Benchmark for SmOBr (P4/nmm)

### Formation energy
| source | value | notes |
|---|---|---|
| lab | -941.3 kJ/mol, or -3.252 eV per atom | formation enthalpy, with estimated heat capacities, at 298 K, by Knudsen effusion |
| DFT-r2SCAN | -3.213 eV/atom | calculated |
| r²SCAN+D3(BJ) | -3.1 eV/atom | calculated |
| rev-vdW-DF2 | -3.025 eV/atom | calculated |
| r²SCAN+rVV10 | -3.251 eV/atom | calculated |
| DFT-PBE | -2.882 eV/atom | calculated |
| DFT-PBEsol | -2.743 eV/atom | calculated |
| optB86b-vdW | -3.036 eV/atom | calculated |

### Lattice constant c
| source | value | notes |
|---|---|---|
| lab | 7.904 Å | diffraction |
| lab | 7.914 Å | PbFCl type |
| lab | 7.909 Å | PbFCl type |
| rev-vdW-DF2 | 7.633 Å | calculated |
| DFT-PBEsol | 7.946 Å | calculated |

### Density
| source | value | notes |
|---|---|---|
| lab | 6.616 g/cm³ | - |
| DFT-PBEsol | 6.778 g/cm³ | calculated |
| optB86b-vdW | 6.67 g/cm³ | calculated |
| rev-vdW-DF2 | 6.63 g/cm³ | calculated |
| r²SCAN+rVV10 | 6.66 g/cm³ | calculated |
| DFT-r2SCAN | 6.26 g/cm³ | calculated |
| DFT-PBE | 5.64 g/cm³ | calculated |

### Volume
| source | value | notes |
|---|---|---|
| lab | 20.50 Å³/atom | diffraction |
| r²SCAN+rVV10 | 20.46 Å³/atom | calculated |
| rev-vdW-DF2 | 19.96 Å³/atom | calculated |
| optB86b-vdW | 20.44 Å³/atom | calculated |
| DFT-r2SCAN | 21.54 Å³/atom | calculated |
| DFT-PBEsol | 20.11 Å³/atom | calculated |
| r²SCAN+D3(BJ) | 20.14 Å³/atom | calculated |
| GAM | 23.79 Å³/atom | calculated |
| DFT-PBE | 24.15 Å³/atom | calculated |

### Lattice constant a
| source | value | notes |
|---|---|---|
| lab | 3.95 Å | PbFCl type |
| lab | 3.952 Å | PbFCl type |
| lab | 3.945 Å | diffraction |
| rev-vdW-DF2 | 3.961 Å | calculated |
| DFT-PBEsol | 3.897 Å | calculated |